Calculated properties

wurtzite indium(III) antimonide, (0001) in-plane biaxial strain of +1% | DFT-PBEsol | volume per atom 35.0 Å³ per atom; vs lab value: unstrained InSb (F-43m): volume 34.12 Å³/atom (diffraction)
InGa2SbBi2 [P3m1], +0.75% biaxial strain in the (0001) plane | DFT (r2SCAN) | a-axis length 4.578 Å | unit cell dimension c 11.07 Å | volumetric mass density 6.564 g/cm^3 | mean nearest-neighbour (NN) spacing 2.739 Å | shortest Bi–neighbor distance in the first coordination shell 2.750 Å | maximum first-shell bond length around bismuth 2.921 Å
Ru2GeSi [P21], on the lattice of Ni2GeSi | DFT (LDA) (remark: doubtful: the gap is so narrow that the bands may be crossed or inverted) | computed lowest direct band-gap energy E_dir 0.156 eV; vs lab value: unstrained RuSi0.5Ge0.5 (alloy, P213): band gap 0.2 eV (electrical transport)
strontium dicarbide [I4/mmm], at the lattice parameters of BaC₂ | HSE06@PBE | computed band gap 3.37 eV
In2AlSb3 [P-3m1] | DFT-PBE | E_form 0.03 eV atom⁻¹
strontium fluoride [P4₂/mnm] | PET-MAD-S 1.6+D3(BJ) (machine-learned potential) | volume per atom 19.3 Å³ per atom; vs lab value: SrF2 (Fm-3m): volume 16.26 Å³/atom (diffraction)
CNNbW [P3m1] | DFT-PBE | density of states within about 0.2 eV of the Fermi energy 0.136 states/eV per atom
ordered Zr₀.₇₅Ti₀.₂₅O₂ [P4̄m2] | DFT (LDA) | computed band gap 2.27 eV
ordered InSe₀.₅S₀.₅ [P6̄m2], (0001) in-plane biaxial strain of -1% | r2SCAN+D3(BJ) | mh* (harmonic average over directions) 0.316 m₀ | energy relative to the unstrained structure 1.728 meV atom⁻¹ | average in-plane stress (tensile positive) -0.977 GPa
SSeTeZn₃ [P3m1] | PBE+D3(BJ) | mh* (harmonic average over directions) 0.234 m₀
Ba₂CrO₈Si₂ [P4bm] | DFT-PBE | volumetric mass density 4.360 g/cm^3 | mean nearest-neighbour (NN) spacing 1.797 Å | a-axis length 8.550 Å | unit cell dimension c 5.322 Å | average distance from the Cr site to the atoms in its nearest-neighbour shell 1.666 Å
GaInN₃Y [C2/m] | MACE-MPA-0 (machine-learned potential) (remark: without LO-TO splitting) | highest-frequency Γ mode without LO–TO splitting 613 cm⁻¹